Calculated properties

r2SCAN meta-GGA gives Zr3Se2SH3Cl3 in Cm a theoretical electronic band gap of 2.24 eV.

DFT (PBEsol) predicts that CaYC4 in Cmmm (+2% uniaxial strain along [001]) has a theoretical electronic band gap of 0.00 eV.

HSE06 hybrid DFT predicts that HfMoN<sub>2</sub> in Pmmn, no. 59 has a theoretical electronic band gap of 0.00 eV.

PBEsol+DMFT predicts that Ti<sub>2</sub>InAl in P4/mmm, no. 123 has a theoretical electronic band gap of 0.00 eV.

HSE06 hybrid DFT predicts that Ga<sub>4</sub>CO<sub>4</sub> in I-4, no. 82 has a theoretical electronic band gap of 3.53 eV.

DFT-LDA gives Ti<sub>3</sub>NbAl<sub>2</sub>N<sub>2</sub> in P3m1, no. 156 a theoretical electronic band gap of 0.00 eV.

DFT (PBEsol) gives TaVGe<sub>2</sub>Si<sub>2</sub> in Amm2, no. 38 a theoretical electronic band gap of 0.00 eV.

B1WC gives Cd2ZnTe3 in P3m1 a theoretical electronic band gap of 1.45 eV.

HSE06 hybrid DFT predicts that SrLiSb in P-6m2, no. 187 has a theoretical electronic band gap of 0.81 eV.

DFT (PBEsol) predicts that In<sub>6</sub>WO<sub>12</sub> in R-3, no. 148 (-3.6% strain along the [0001] axis, no transverse cell relaxation) has a theoretical electronic band gap of 2.34 eV.

HSE06 hybrid DFT gives VW in Amm2, no. 38 (lattice parameters set to TiW values) a theoretical electronic band gap of 0.00 eV.

BEEF-vdW predicts that Al<sub>7</sub>P<sub>4</sub>As<sub>3</sub> in R3, no. 146 has a theoretical electronic band gap of 1.75 eV.

HSE06 hybrid DFT predicts that theta-manganese mononitride in I4/mmm, no. 139 ([110] axis strained uniaxially by -3%) has a theoretical electronic band gap of 0.00 eV.

HSE06 hybrid DFT gives Y<sub>2</sub>AsSe in Pmmn, no. 59 (lattice parameters set to La<sub>2</sub>AsSe values) a theoretical electronic band gap of 0.00 eV.

HSE06 hybrid DFT predicts that In<sub>2</sub>PAs in C2/m, no. 12 has a theoretical electronic band gap of 0.90 eV.

HSE06 hybrid DFT gives NiAs-type BaO in P63/mmc (-2% biaxial strain in the (11-20) plane) a theoretical electronic band gap of 3.79 eV. As measured, unstrained BaO (Fm-3m) has a band gap of 3.95 eV.

DSH gives Be2Sn2PAs3 in C2 (+1.5% biaxial strain in the (001) plane) a theoretical electronic band gap of 1.40 eV.

HSE06 hybrid DFT predicts that CsLiSe in P4/nmm, no. 129 has a theoretical electronic band gap of 3.37 eV.

r2SCAN meta-GGA predicts that VCr<sub>3</sub>SeS<sub>5</sub> in P1, no. 1 (remark: not the ground state) has a theoretical electronic band gap of 0.56 eV.

HISS predicts that MgCdZnS<sub>3</sub> in R3m, no. 160 has a theoretical electronic band gap of 3.36 eV.

B1WC predicts that CdZn3Se3Te in P3m1 (+1.5% uniaxial strain along [11-20]) has a theoretical electronic band gap of 0.63 eV.

DD-RSH-CAM gives LiCuGa2Se2S2 in C2 (-1.2% biaxial strain in the (010) plane) a theoretical electronic band gap of 3.14 eV.

rVV10 gives rhombohedral Sb2Te3 in R-3m (+2.4% shear strain between [1-100] and [11-20]) a theoretical electronic band gap of 0.00 eV. Experimentally, unstrained Sb2Te3 (rhombohedral, R-3m) has a band gap of 0.3 eV.

HSE06+D3(BJ) predicts that ZrPtS<sub>3</sub>Se in Cm, no. 8 has a theoretical electronic band gap of 0.52 eV.

r2SCAN-L predicts that BeZnGe<sub>2</sub>As<sub>4</sub> in I-4, no. 82 ([110] axis strained uniaxially by -0.5%) has a theoretical electronic band gap of 0.78 eV.

r2SCAN+D3(BJ) predicts that Nb<sub>2</sub>AgCl<sub>12</sub> in P-1, no. 2 has a theoretical electronic band gap of 0.00 eV.

r2SCAN meta-GGA predicts that Ni<sub>2</sub>CoIn<sub>3</sub> in Cmmm, no. 65 has a theoretical electronic band gap of 0.00 eV.

HSE06 hybrid DFT gives Co<sub>4</sub>As<sub>4</sub>SeS<sub>3</sub> in R3, no. 146 a theoretical electronic band gap of 1.67 eV.

HISS+SOC predicts that L12 TaRh3 in Pm-3m (+1.2% uniaxial strain along [001]) has a theoretical electronic band gap of 0.00 eV.

HSE06+D3 gives 2H-tungsten(IV) selenide (under +1.2% shear between [11-20] and [1-100]) a theoretical electronic band gap of 1.52 eV. Measurements on unstrained WSe2 (P63/mmc) find a band gap of 1.2 eV (indirect).

HSE06 hybrid DFT predicts that FeRh2In in Fm-3m has a theoretical electronic band gap of 0.00 eV.

HISS gives Mg<sub>2</sub>PtAl in P6<sub>3</sub>/mmc, no. 194 a theoretical electronic band gap of 0.00 eV.